| Formula | Symmetry | System | Method | Remark | Maximum zone-center phonon frequency (no LO-TO splitting) [cm-1] | lab value |
|---|---|---|---|---|---|---|
| kesterite-type Cu2ZnSnS4 | - | +3.6% biaxial strain in the (001) plane | LDA | without LO-TO splitting | 335 | unstrained Cu2ZnSnS4 (I-4): highest zone-centre phonon 352 cm⁻¹ (single crystal, polarised Raman scattering) |
| MoZn2Ga | P4/mmm, #123 | - | PET-OMat-S (machine-learned potential) | without LO-TO splitting | 225 | - |
| Tl2Au2Se3S | Amm2, #38 | -1.2% uniaxial strain along [010] | r2SCAN | without LO-TO splitting | 303 | - |
| Cd4S2SeTe | P3m1 | - | BEEF-vdW | without LO-TO splitting | 269 | - |